Calculated properties

half-Heusler HfPtGe (F-43m) by MACE-MPA-0 (machine-learned potential) (remark: without LO-TO splitting) -> top optical phonon 170 cm-1
LiPO₃ (R3̄c) by GGA-PBEsol -> volume 11 Å³/atom; vs observed: LiPO3 (P21/c): volume 11.91 Å³/atom (diffraction)
W2MoC3 (P-6m2) by GGA-PBEsol -> volume 10 Å³/atom
InAl₂BN₄ (P4̄2m), +1% uniaxial strain along [001] by GGA-PBEsol -> mean transverse strain -0.317 %